Simulation summary

Cs2AuCl [Cmcm] by HSE12s → calculated bandgap energy 0.8 eV
triclinic CdZn₃SSe₂Te [P1] by OFR2 → calculated bandgap energy 1.1 eV
cubic InCu₂Hf [Fm3̄m] by HSE → calculated bandgap energy 0.0 eV
RbPtO6Cl [P312], +1% uniaxial strain along [0001], other dimensions held by r²SCAN+rVV10 → calculated bandgap energy 2.2 eV
tetragonal Ga₂NaRbSi₂ [P4mm] by HSE12s → calculated bandgap energy 0.0 eV
tetragonal B₂NP [P4̄m2] by evGW0@r²SCAN → calculated bandgap energy 2.3 eV
CaLaIr [I4mm] by rSCAN → calculated bandgap energy 0.0 eV
trigonal Zn₃CdSe₃Te [P3m1] by DD-RSH-CAM → calculated bandgap energy 1.8 eV
rhombohedral RbZn₄P₂Bi [R3̄m], on the lattice of RbCd4P2Bi by SOGGA → calculated bandgap energy 0.0 eV
cubic Ru₃TiC [Pm3̄m] by optB86b-vdW → calculated bandgap energy 0.0 eV
monoclinic GaInZn₄Y₆ [C2/m] by GGA-PBEsol → calculated bandgap energy 0.0 eV
orthorhombic Sc₂SiO₅ [Cmc2₁] by r²SCAN → calculated bandgap energy 4.6 eV
Ag2Ga2TeSe3 [C2] by DFT-LDA → calculated bandgap energy 0.2 eV
rhombohedral SnCoLa₂ [R3m] by vdW-DF → calculated bandgap energy 0.0 eV
orthorhombic CdTe [Cmc2₁] by HSE → calculated bandgap energy 1.5 eV [measured: CdTe (cubic, F-43m): band gap 1.45 eV]
tetragonal Al₄RuZr₅ [P4/mmm] by HSE → calculated bandgap energy 0.0 eV
rhombohedral Al₃RhS₆ [R3̄] by DD-PBE0 → calculated bandgap energy 1.7 eV
rhombohedral CdPbSTe [R3m] by GW (G₀W₀@r²SCAN) → calculated bandgap energy 1.5 eV
In2Se5S [P1] by DD-r²SCANH → calculated bandgap energy 1.6 eV
hexagonal Ga₂Cu₄Ti₃ [P6̄2m] by HSE12s → calculated bandgap energy 0.0 eV
MgCu [Cmcm], on the lattice of MgZn by DFT-LDA → calculated bandgap energy 0.0 eV
monoclinic BiSeBr [P2₁/m], on the lattice of BiTeBr by HSE06+D3 → calculated bandgap energy 1.9 eV [measured: unstrained BiSeBr (Pnma): band gap 1.5 eV (experimental value quoted from Springer Materials)]
InGaSc2N4 [R3m], on the lattice of InGaAl2N4 by HISS → calculated bandgap energy 3.5 eV
CsI2 [C2/m], +2% biaxial strain in the (100) plane by r²SCAN+D3(BJ) → calculated bandgap energy 1.9 eV